DFT results

- Fe$_8$Sr$_8$O$_{23}$ (No. 139): r²SCAN+U bulk modulus 157 GPa
- GaMnBaF$_7$ (No. 15): r²SCAN bulk modulus 71 GPa
- Mo$_{16}$Y$_{15}$LaO$_{48}$ (No. 8): r²SCAN+U bulk modulus 185 GPa
- trinickel tellurate (No. 146): r²SCAN+U bulk modulus 182 GPa
- chalcopyrite magnesium silicon diphosphide: r²SCAN+rVV10 bulk modulus 80 GPa
- Pd$_{14}$MnSb (No. 123): r²SCAN bulk modulus 175 GPa
- LaCa$_3$P$_3$ (No. 198): r²SCAN bulk modulus 54 GPa
- NaC$_3$ON$_3$ (No. 61): r²SCAN+rVV10 bulk modulus 13 GPa
- Bi3SbTe6 (Cm): r²SCAN+D4 bulk modulus 27 GPa
- InPd$_{15}$B$_8$ (No. 8): r²SCAN bulk modulus 171 GPa
- Hf$_3$Ba$_4$S$_{10}$ (No. 139): r²SCAN+rVV10 bulk modulus 73 GPa
- LaWBO6 (P21): r²SCAN+rVV10 bulk modulus 118 GPa
- tetragonal lead(II) tellurite: r²SCAN bulk modulus 36 GPa
- InNi$_4$Sb (No. 63): r²SCAN bulk modulus 154 GPa
- Y2AlS (Cmcm): r²SCAN bulk modulus 73 GPa
- SnAl$_4$Sb$_2$Te (No. 121): r²SCAN+rVV10 bulk modulus 53 GPa
- Rb3Ca2F7 (I4/mmm): r²SCAN bulk modulus 45 GPa
- AuLaS$_2$ (No. 58): r²SCAN bulk modulus 52 GPa
- Bi$_2$Pt$_3$Se$_2$ (No. 199): r²SCAN bulk modulus 78 GPa
- Ca5Ni3 (I4/mcm): r²SCAN bulk modulus 38 GPa
- NbO(AsO4) (P4/n): r²SCAN bulk modulus 59 GPa
- Ag$_3$Mg$_5$ (No. 229): r²SCAN bulk modulus 61 GPa
- Co$_3$Mn$_4$ (No. 148): r²SCAN bulk modulus 170 GPa
- alpha-Fe2O3 (R-3c): r²SCAN+U bulk modulus 215 GPa [experiment: bulk modulus 231 GPa (powder, X-ray diffraction under hydrostatic compression below 30 kbar)]
- SrBa$_2$SeO$_6$ (No. 225): r²SCAN bulk modulus 116 GPa
- Th$_2$CeB$_6$C$_3$ (No. 166): r²SCAN bulk modulus 168 GPa
- WNiP2 (P63/mmc): r²SCAN bulk modulus 205 GPa
- Ti5Si2C3 (R-3m): PBEsol bulk modulus 189 GPa
- LaP7 (P21/c): r²SCAN+rVV10 bulk modulus 63 GPa
- Zn$_3$Co (No. 194): r²SCAN bulk modulus 118 GPa
- HfZnAl (Imma): r²SCAN bulk modulus 126 GPa
- AcPtI (P-3m1): r²SCAN bulk modulus 19 GPa